{"formula": "orthorhombic Ba3AlAs3", "sg": "Cmce, no. 64", "case": "neutral copper interstitial, 28 atoms per supercell", "xc": "PBEsol+D3(BJ)", "calculated largest gap near EF [eV]": 0.567, "calculated electronic gap between occupied and empty levels [eV]": 0.000}
{"formula": "LaY3O6", "sg": "P3m1", "case": "Zr substituting for Y (site 1 of 3), 1 in 12", "xc": "PBE", "remark": "doubtful: the moment doesn't fit the electron count, so bands are partly filled on this k-mesh", "calculated largest gap near EF [eV]": 3.798, "calculated electronic gap between occupied and empty levels [eV]": 0.000}
{"formula": "trigonal ordered W0.5Mo0.5S2", "sg": "P-3m1, no. 164", "measured": "W0.5Mo0.5S2 (alloy, P63/mmc): band gap = 1.4 eV (photoluminescence at ambient conditions)", "xc": "HSE06@PBE", "calculated largest gap near EF [eV]": 1.321, "calculated electronic gap between occupied and empty levels [eV]": 1.321}
{"formula": "trigonal TiSi2C3", "sg": "P3m1, no. 156", "case": "hafnium on the titanium site (site 1 of 2), on 1 of 8 sublattice sites", "xc": "HSE06", "calculated largest gap near EF [eV]": 1.995, "calculated electronic gap between occupied and empty levels [eV]": 1.995}
{"formula": "monoclinic Cd3TeS2", "sg": "Cm, no. 8", "case": "iodine on the tellurium site, on 1 of 6 sublattice sites", "xc": "mBJ", "calculated largest gap near EF [eV]": 2.158, "calculated electronic gap between occupied and empty levels [eV]": 0.000}
{"formula": "trigonal ordered Ga0.75Al0.25N", "sg": "P3m1, no. 156", "measured": "Ga0.75Al0.25N (alloy): optical gap = 4.2 eV (film, nanostructure, 10 K, approximate absorption edge, waveguide layer in GaN quantum dot heterostructure, photoluminescence excitation)", "xc": "HSE06@PBE", "calculated largest gap near EF [eV]": 3.869, "calculated electronic gap between occupied and empty levels [eV]": 3.869}
{"formula": "orthorhombic SrB4S7", "sg": "Pmn21, no. 31", "case": "arsenic on the sulfur site (site 4 of 4), with 7.14% arsenic", "xc": "HSE06@PBE", "remark": "doubtful", "calculated largest gap near EF [eV]": 1.469}
{"formula": "HfTe5 (hafnium pentatelluride)", "case": "isolated sheet", "xc": "HSE06", "remark": "doubtful: the k-points may have missed a band edge, or a crossing of bands", "calculated largest gap near EF [eV]": 0.269, "calculated electronic gap between occupied and empty levels [eV]": 0.269}
{"formula": "BaSb2O6", "sg": "P-31m", "case": "neutral O vacancy, 27-atom cell", "xc": "r²SCAN+D3(BJ)", "calculated largest gap near EF [eV]": 1.930, "calculated electronic gap between occupied and empty levels [eV]": 1.930}
{"formula": "Li2O", "sg": "R-3m", "case": "under +2% of biaxial strain in the (111) plane", "measured": "unstrained Li2O (Fm-3m): band gap = 8.0 eV (single crystal)", "xc": "r²SCANh", "calculated largest gap near EF [eV]": 6.474, "calculated electronic gap between occupied and empty levels [eV]": 6.474}
{"formula": "HfTi3O8", "sg": "Pm", "xc": "HSE06", "calculated largest gap near EF [eV]": 4.414, "calculated electronic gap between occupied and empty levels [eV]": 4.414}
{"formula": "monoclinic CsHSO4 (caesium hydrogen sulfate)", "sg": "P21/c, no. 14", "case": "fluorine on the oxygen site (site 3 of 4), on 1 of 16 sublattice sites", "xc": "HSE06@PBE", "calculated largest gap near EF [eV]": 3.263, "calculated electronic gap between occupied and empty levels [eV]": 2.805, "total magnetic moment per cell [Bohr magnetons]": 1, "maximum site-projected spin moment [Bohr magnetons]": 0.242}
{"formula": "cubic ordered Cd0.5Zn0.5In2O4", "sg": "F-43m, no. 216", "xc": "revPBE+D3(BJ)", "calculated largest gap near EF [eV]": 1.285, "calculated electronic gap between occupied and empty levels [eV]": 1.285}
{"formula": "monoclinic ordered Ge0.2Si0.8", "sg": "Cm, no. 8", "measured": "Ge0.2Si0.8 (alloy, amorphous): optical gap = 1.62 eV (film, hydrogenated (a-Si1-xGex:H), glow discharge)", "xc": "GFN1-xTB (tight binding)", "remark": "doubtful: the k-points may have missed a band edge, or a crossing of bands", "calculated largest gap near EF [eV]": 0.378, "calculated electronic gap between occupied and empty levels [eV]": 0.378}
{"formula": "rhombohedral TiSi3C4", "sg": "R3m, no. 160", "xc": "PBE0", "calculated largest gap near EF [eV]": 2.644, "calculated electronic gap between occupied and empty levels [eV]": 2.644}
{"formula": "Al5P3As2", "sg": "R3m", "case": "Sb substituting for As (site 1 of 2), 1 in 6", "xc": "PBE0@PBE", "calculated largest gap near EF [eV]": 2.289, "calculated electronic gap between occupied and empty levels [eV]": 2.289}
{"formula": "orthorhombic ordered Hf0.5Zr0.5O2", "sg": "Pban, no. 50", "xc": "HSE06", "calculated largest gap near EF [eV]": 5.917, "calculated electronic gap between occupied and empty levels [eV]": 5.917}
{"formula": "Ga3AlO6", "sg": "R3", "case": "neutral Al vacancy, 40-atom cell", "measured": "Al0.5Ga1.5O3 (alloy, monoclinic beta, C2/m): band gap = 5.15 eV (film, XPS energy loss onset)", "xc": "AM05", "calculated largest gap near EF [eV]": 3.135, "calculated electronic gap between occupied and empty levels [eV]": 0.000}
{"formula": "trigonal ordered WS0.5Se1.5", "sg": "P3m1, no. 156", "case": "neutral selenium-on-sulfur antisite, 24 atoms per supercell", "xc": "BLYP", "calculated largest gap near EF [eV]": 0.838, "calculated electronic gap between occupied and empty levels [eV]": 0.838}
{"formula": "monoclinic Pb6SeTe5", "sg": "P2/m, no. 10", "xc": "PBE", "calculated largest gap near EF [eV]": 0.489, "calculated electronic gap between occupied and empty levels [eV]": 0.489}
{"formula": "monoclinic Mg4Zn3O7", "sg": "C2/m, no. 12", "case": "neutral zinc vacancy (site 2 of 2), 56 atoms per supercell", "xc": "r²SCAN+D4", "remark": "doubtful: the moment doesn't fit the electron count, so bands are partly filled on this k-mesh", "calculated largest gap near EF [eV]": 3.132, "calculated electronic gap between occupied and empty levels [eV]": 0.000}
{"formula": "Cs2YAgF6", "sg": "Fm-3m", "case": "Au substituting for Ag, 1 in 4", "xc": "r2SCAN", "calculated largest gap near EF [eV]": 2.431, "calculated electronic gap between occupied and empty levels [eV]": 2.431}
{"formula": "rhombohedral LiNbS3", "sg": "R-3, no. 148", "xc": "PBEsol+U", "calculated largest gap near EF [eV]": 0.890, "calculated electronic gap between occupied and empty levels [eV]": 0.890}
{"formula": "rhombohedral Li2MgMn3O8", "sg": "R-3m, no. 166", "measured": "Li2MgMn3O8 (cation-ordered cubic spinel, P4332): ordered moment = 3 μB (powder, for Mn, 1.8 K, SQUID magnetisation isotherm up to 7 T)", "xc": "HSE06", "calculated largest gap near EF [eV]": 3.518, "calculated electronic gap between occupied and empty levels [eV]": 3.518, "maximum site-projected spin moment [Bohr magnetons]": 2.692}
{"formula": "Ta3NbO10", "sg": "Cm", "xc": "HSE06@PBE", "calculated largest gap near EF [eV]": 3.762, "calculated electronic gap between occupied and empty levels [eV]": 3.762}
{"formula": "rhombohedral Mg2Zn5O7", "sg": "R3m, no. 160", "case": "neutral lithium interstitial, 42 atoms per supercell", "xc": "r2SCAN", "calculated largest gap near EF [eV]": 1.117, "calculated electronic gap between occupied and empty levels [eV]": 0.000}
{"formula": "W4SeTe7", "sg": "Cm", "case": "Sb substituting for Te (site 6 of 7), 1 in 14", "xc": "LDA", "calculated largest gap near EF [eV]": 0.466, "calculated electronic gap between occupied and empty levels [eV]": 0.000}
{"formula": "rhombohedral ordered Ge0.1Si0.9", "sg": "R3m, no. 160", "xc": "HSE06@PBE", "calculated largest gap near EF [eV]": 1.116, "calculated electronic gap between occupied and empty levels [eV]": 1.116}
{"formula": "CsLaS2", "sg": "R-3m", "xc": "HSE06", "calculated largest gap near EF [eV]": 3.464, "calculated electronic gap between occupied and empty levels [eV]": 3.464}
{"formula": "Zr2TiSnN4Cl4", "sg": "Fmm2", "case": "neutral Ti-on-Zr antisite, 36-atom cell", "xc": "HSEsol", "calculated largest gap near EF [eV]": 2.300, "calculated electronic gap between occupied and empty levels [eV]": 2.300}
{"formula": "Zn4Te3S", "sg": "P-43m", "xc": "PBEsol", "calculated largest gap near EF [eV]": 0.856, "calculated electronic gap between occupied and empty levels [eV]": 0.856}
{"formula": "NaSnN", "sg": "P63mc", "case": "In substituting for Sn, 1 in 8", "xc": "HSE06+D3(BJ)", "calculated largest gap near EF [eV]": 1.116, "calculated electronic gap between occupied and empty levels [eV]": 1.116, "total magnetic moment per cell [Bohr magnetons]": 1, "maximum site-projected spin moment [Bohr magnetons]": 0.185}